Mg2HgSeTe2 (Cm) was studied in r²SCAN+rVV10 (remark: doubtful: it includes the strain energy of another functional's geometry), where its heat of formation equals -0.8 eV per atom. Within DFT (LDA), Ba2TlVO6 (Fm-3m) (remark: doubtful: it includes the strain energy of another functional's geometry) is found to have a heat of formation of -2.5 eV per atom. Co4NiAu (P4/mmm) was studied in MACE-MPA-0 (machine-learned potential), where its heat of formation equals 0.1 eV per atom. MgCdZnSeS2 (C2) was studied in optB88-vdW (remark: doubtful: it includes the strain energy of another functional's geometry), where its heat of formation equals -1.0 eV per atom. TaOI2 (C2/m) was studied in r²SCAN+rVV10 (remark: doubtful: it includes the strain energy of another functional's geometry), where its heat of formation equals -1.7 eV per atom. V2NiSi2 (P4/mbm) was studied in DFT-HSE06, where its heat of formation equals -0.5 eV per atom. AgNb3O8 (C2/c) was studied in DFT-HSE06, where its heat of formation equals -2.4 eV per atom. Within vdW-DF3-opt1, CaRu2GeAs (I4mm) is found to have a heat of formation of -0.6 eV per atom. post-perovskite magnesium metasilicate was studied in RPA@r²SCAN, where its heat of formation equals -2.9 eV per atom. Experimentally, MgSiO3 (I) has a formation enthalpy of -1548.9 kJ/mol (298.15 K, HF solution calorimetry). Within DFT-PBEsol, BaCaHgSb2 (Cmc2_1) is found to have a heat of formation of -0.9 eV per atom. Ba2SrSeO6 (Fm-3m) was studied in DFT-r2SCAN, where its heat of formation equals -2.4 eV per atom. LaAu2Sn2 (I4/mmm) was studied in MS0, where its heat of formation equals -0.7 eV per atom. Within DFT (LDA), Cd2Zn3S3Se2 (R3m) is found to have a heat of formation of -0.7 eV per atom. Within rVV10, InGaS3 (Cmc21) is found to have a heat of formation of -0.7 eV per atom. Within AM05, MnRe2FeB4 (Pm) (remark: doubtful: it includes the strain energy of another functional's geometry) is found to have a heat of formation of -0.3 eV per atom. PtPd (I4_1/amd) was studied in rev-vdW-DF2, where its heat of formation equals 0.0 eV per atom. Within PET-OMat-S (machine-learned potential), SrZn3Ga (I4mm) is found to have a heat of formation of -0.3 eV per atom. Sr4PbS5 (I4/mmm) was studied in DFT-PBEsol, where its heat of formation equals -1.9 eV per atom. Within RPA@r²SCAN, ScZrN (P3m1) (remark: doubtful: it includes the strain energy of another functional's geometry) is found to have a heat of formation of -1.3 eV per atom. Within r²SCAN+D3(BJ), BiSbSTeSe (Cm) is found to have a heat of formation of -0.3 eV per atom. Within DFT-HSE06, Sr2Ge4Te5S (C2/m) is found to have a heat of formation of -0.6 eV per atom. ScZr2N3 (P-3m1) was studied in DFT-r2SCAN (remark: doubtful: two programs disagree under PBEsol), where its heat of formation equals -2.1 eV per atom. Within PET-OMat-S (machine-learned potential), Y2Cu3Si (R-3m) is found to have a heat of formation of -0.3 eV per atom. HfP2 (hafnium diphosphide) (P4/nmm) was studied in DFT-HSE06, where its heat of formation equals -1.0 eV per atom. Sc2YAl2N5 (R3m) was studied in DFT-PBEsol, where its heat of formation equals -1.6 eV per atom. Within DFT-r2SCAN, La4SeO (Cm) is found to have a heat of formation of -1.5 eV per atom. Within DFT-PBEsol, YTaO4 (Cmc21) is found to have a heat of formation of -3.3 eV per atom. In the lab, YTaO4 (M' monoclinic, P2/c) shows a formation enthalpy of -2067 kJ/mol, or -3.571 eV/atom (powder, 298 K, oxide melt solution calorimetry with literature oxide enthalpies). Mo2IrNiCu2Al2 (P-4m2) was studied in DFT-r2SCAN, where its heat of formation equals -0.1 eV per atom. Within RPA@r²SCAN, Mn3Co (Pm-3m) (remark: doubtful) is found to have a heat of formation of 0.1 eV per atom. Mo2N (dimolybdenum nitride) (Pnnm) was studied in DFT-PBEsol, where its heat of formation equals -0.4 eV per atom. Experiment gives Mo2N (phase not stated) a formation enthalpy of -19.5 kcal/mol, or -0.2819 eV/atom (298 K). KNaSrSn (F-43m) was studied in RPA@r²SCAN, where its heat of formation equals -0.3 eV per atom. Within DFT-r2SCAN, ZrTaIr6 (P4/mmm) is found to have a heat of formation of -0.8 eV per atom.